HSE06 run on Sr₂Cu₂S₃ (strontium copper sulfide) (C2/m) finished: computed direct band gap = 2.29 eV, computed band-gap energy (incl. SOC) = 1.83 eV
r²SCAN run on NpO₆Se₂ (P2₁/c) finished: computed direct band gap = 1.45 eV, computed band-gap energy (incl. SOC) = 1.31 eV
HSE06 run on AlBr₃ (aluminum bromide) (C2/m) finished: computed direct band gap = 4.89 eV, computed band-gap energy (incl. SOC) = 4.74 eV
HSE06 run on Pt₂AuS₄ (platinum gold sulfide) (P2/m) finished: computed direct band gap = 1.36 eV, computed band-gap energy (incl. SOC) = 0.98 eV, computed minimum direct band gap with spin-orbit coupling = 1.36 eV
HSE06 run on NaPb₂MoF₈ (sodium lead molybdenum fluoride) (P2/m) finished: computed direct band gap = 3.49 eV
r2SCAN+rVV10 run on F₆NO₂Ru (Cmmm) finished: computed direct band gap = 2.21 eV
HSE06 run on ordered TlBr₀.₈Cl₀.₂ (Immm) finished: computed direct band gap = 2.75 eV, computed band-gap energy (incl. SOC) = 2.51 eV, computed minimum direct band gap with spin-orbit coupling = 2.51 eV
HSE06 run on intermetallic VCrAl (I4mm) finished: computed direct band gap = 1.12 eV
HSE06 run on ScTiSe3 (C2/m) finished: computed direct band gap = 1.29 eV
HSE06 run on K2LiAgSe2 (Ibam) finished: computed direct band gap = 2.33 eV, computed band-gap energy (incl. SOC) = 2.29 eV
HSE06 run on Na₂CaV₄O₁₂ (sodium calcium vanadium oxide) (P4/nbm) finished: computed direct band gap = 4.44 eV, computed band-gap energy (incl. SOC) = 4.43 eV [expt.: optical gap = 2.92 eV (at an unstated temperature, on a polycrystal)]
r²SCAN run on Pb2Ir2O7 (Fd-3m) finished: computed direct band gap = 0.51 eV, computed band-gap energy (incl. SOC) = 0.25 eV
HSE06 run on Li₃ErY₂Te₆ (lithium erbium yttrium telluride) (C2/m) (remark: 4f levels left out) finished: computed direct band gap = 2.25 eV, computed band-gap energy (incl. SOC) = 1.31 eV, computed minimum direct band gap with spin-orbit coupling = 2.13 eV
HSE06 run on LiTl2MoCl6 (R-3m) finished: computed direct band gap = 3.48 eV
r2SCAN+rVV10 run on ClPoSm (P4/nmm) (remark: 4f levels left out) finished: computed direct band gap = 0.55 eV
HSE06 run on C₁₂H₇LaN₂O₇ (Cc) finished: computed direct band gap = 3.07 eV, computed band-gap energy (incl. SOC) = 3.07 eV